First-principles data

Compound; Symmetry; System; Functional; Remark; Result; measured
cubic SnGaNi; F-43m; -; r²SCAN, quasi-harmonic to first order; -; "mean linear thermal expansion coefficient at 300 K from r2SCAN 14.5 ×10⁻⁶ K⁻¹; mean linear CTE (300–1000 K, r2SCAN) 15.2 ×10⁻⁶ K⁻¹; r2SCAN Grüneisen parameter γ at 300 K 1.98; isochoric temperature derivative of pressure at 300 K from r2SCAN 4.57 MPa/K"; -
monoclinic Tl2F3; C2/m; -; r2SCAN; -; "shear modulus 8 GPa; E 21 GPa"; -
triclinic In15PdSe16S8; P1; -; r²SCAN+rVV10; -; "shear modulus 9 GPa; E 23 GPa"; -
triclinic Cd8CuSb15 (110) surface; P1; -; r²SCAN+rVV10; perhaps lowered by a distortion; surface energy 0.45 J m-2; -
orthorhombic Ga6Mn2Sc3 (011) surface; Pnma; -; RPBE; -; hydrogen adsorption energy calculated with the RPBE functional -0.63 eV; -
orthorhombic Ti4ZrN6; Cmcm; -; r2SCAN; -; formation enthalpy -1.83 eV atom⁻¹; -
orthorhombic TaBi3O7; C2221; face: (0 0 1); a search for surface states (r²SCAN); -; "theoretical total extent of surface states into the band gap 0.10 eV; theoretical in-gap extent of occupied surface states above the bulk VBM 0.08 eV; theoretical energy depth to which empty surface states extend into the bandgap 0.02 eV"; -
monoclinic SrCa3V4P8O32; C2/m; -; r²SCAN+U; -; "density 3.34 g/cm³; energy relative to competing phases 2 meV per atom"; -
trigonal calcium metatantalate (CaTa2O6); P-31m; -; HSE06; -; theoretical energy band gap 5.85 eV; CaTa2O6 (phase not stated): band gap 4.0 eV
hexagonal AlNb2B6 (11-22) surface; P6/mmm; -; r2SCAN; -; surface energy 2.05 J m-2; -
YScSe3; Cmcm; -; G0W0 with spin-orbit coupling; -; theoretical energy band gap 1.30 eV; -
monoclinic CdKI3; C2/c; -; r²SCAN+U, scaled to measurement; -; r2SCAN+U-derived photon energy of Mn(II) emission 2.31 eV; -
tetragonal potassium azide; -; -; r²SCAN+rVV10, without spin-orbit coupling, at 300 K; -; "conduction-band density of states effective mass 1.34 mₑ; density of states effective mass of holes mdh 2.37 mₑ"; -
tetragonal CdCa2N2 (001) surface; I4/mmm; -; the study of adsorption in HSE06 (starting from r²SCAN's structures); -; HSE06 ΔE_ads(O) 0.991 eV; -
tetragonal lead zirconate titanate 50/50 (Pb2ZrTiO6); P4mm; Br in an interstitial position; r2SCAN; -; net cell magnetic moment change ΔM for one added Br atom 1 μ_B; -
monoclinic HgCu2GeTeSe3 (010) surface; Cm; -; r2SCAN; -; r²SCAN adsorption energy E_ads of molecularly adsorbed H2 -0.08 eV; -
WSi; P213; -; r2SCAN; -; average volume per atom 14.3 Å3/atom; -
Tl2MnGeTe4; I-42m; -; HSE06; -; theoretical direct band gap 0.78 eV; -
gadolinium gallium garnet (GGG); -; -; HSE06; -; average volume per atom 11.8 Å3/atom; volume 11.87 Å³/atom (diffraction)
Sr2Ga2O5; Pbca; interstitial Ga; r²SCAN, against HSE06's band edges; -; deepest defect level measured from the nearest band edge 1.81 eV; -
Ni2SnP; Pnma; -; r2SCAN; -; "density 7.65 g/cm³; energy relative to competing phases -2 meV per atom; cohesive energy (E_coh) 4.38 eV atom⁻¹; total density of states (TDOS) at EF 0.30 per eV per atom"; -
monoclinic In2Ag3Ca; C2/m; -; r2SCAN; -; formation enthalpy -0.26 eV atom⁻¹; -
tetragonal NiSb2O4; P42/mbc; -; r2SCAN; -; average volume per atom 15.0 Å3/atom; volume 14.79 Å³/atom (diffraction)
monoclinic V3Ti4; P21/m; -; PBEsol; -; average volume per atom 15.0 Å3/atom; -
monoclinic Na4AlHfSi2O12P; Cc; -; r2SCAN; -; formation enthalpy -2.84 eV atom⁻¹; -
monoclinic GaBiCa2O6; P21/c; element: O; r2SCAN; -; surface oxygen vacancy formation energy -0.10 eV; -
BaSr2Al5; P63/mmc; -; r2SCAN; -; average energy of a set of vacancies 1.14 eV; -
tetragonal Nb21S8 (110) surface; I4/m; -; r2SCAN; -; surface energy 1.67 J m-2; -
monoclinic Ta2Ti3C4 (101) surface; C2/m; -; r2SCAN; -; surface energy 2.26 J m-2; -
Ni3(O2)4; R-3; (10-11) surface; r2SCAN; -; surface energy 0.83 J m-2; -
zircon-type dysprosium chromate(V); -; -; HSE06; -; average volume per atom 13.1 Å3/atom; volume 13.34 Å³/atom (diffraction)
YbSn; P4/mmm; -; r2SCAN; -; "density 9.18 g/cm³; energy relative to competing phases 13 meV per atom; cohesive energy (E_coh) 3.37 eV atom⁻¹; total density of states (TDOS) at EF 0.61 per eV per atom"; -